First-principles data

At the r²SCAN+rVV10, for one domain at 0 K level, sulvanite Cu3NbTe4 [P-43m] shows a magnitude of d33 along [001] of 0.0 pC/N. At the r2SCAN level, monoclinic Be2 Ge2 P1 Sb3 [C2, monoclinic] shows a κL along the highest-κ direction at room temperature (r2SCAN, BTE) of 29.99 W/mK. At the r²SCAN, of the electrons alone, at long wavelengths level, orthorhombic B2 Mg1 O4 [Pbcn, orthorhombic] shows a birefringence Δn of 0.098 and a RI of 1.636. Measurements on B2 Mg1 O4 (phase not stated) find a refractive index of 1.605 (at 589 nm, least principal value). According to HSE06, trigonal As2 Be2 Mg1 [P3̄m1, trigonal] has a theoretical energy band gap of 0.96 eV. At the PBEsol+DMFT at 600 K, paramagnetic level, delafossite CuFeO2 [R-3m] (double counting: following, kelvin: 600) shows a gap in the paramagnetic DMFT spectral function of 2.7 eV, a maximum persistent local magnetic moment along one axis in the paramagnetic state (DMFT) of 4.74 μ_B and a highest DMFT-calculated instantaneous local moment along the quantization axis of 4.76 μ_B. In the lab, CuFeO2 (R-3m) shows an optical gap of 1.47 eV (at an unstated temperature). At the r²SCAN+rVV10 level, tetragonal Ag4 Au3 Ga1 [I4/mmm, tetragonal] shows an intraband plasma frequency for a-axis polarisation of 7.43 eV, a plasma frequency along the b axis of 7.43 eV, an unscreened plasma frequency along c of 5.54 eV and an intraband plasma frequency maximised over crystal directions of 7.43 eV. According to r2SCAN, chalcopyrite CuGaS₂ has a high-frequency dielectric constant of 7.41, a wavenumber of the lowest optical phonon at the Γ point of 84 cm^-1, a highest phonon frequency at Γ with the non-analytical term correction of 390 cm^-1 and an average frequency of the IR-active modes of 298 cm^-1. Measurements on CuGaS2 (I-42d) find an electronic permittivity of 6.15 (298 K). According to HSE06, orthorhombic Al2 O5 V1 [Cmcm, orthorhombic] has a theoretical energy band gap of 2.25 eV. At the r2SCAN level, tetragonal Al2 B1 Fe5 (101) [I4/mcm, tetragonal] shows a surface energy per unit area of 1.81 J/m^2. At the r²SCANh level, tetragonal Ba3 Mo2 O7 [I4/mmm, tetragonal] shows a theoretical smallest direct gap of 1.19 eV, a theoretical E_gap with SO coupling of 1.12 eV, a mass per unit volume of 6.70 g/cc and an energy relative to the most stable decomposition products of -11 meV per atom. At the HSE06 level, trigonal F6 Ti1 Tl2 [P3̄m1, trigonal] shows a theoretical smallest direct gap of 5.23 eV. According to r2SCAN, inverse perovskite Ti₃InC has a magnetization M of 0.00 μ_B/atom.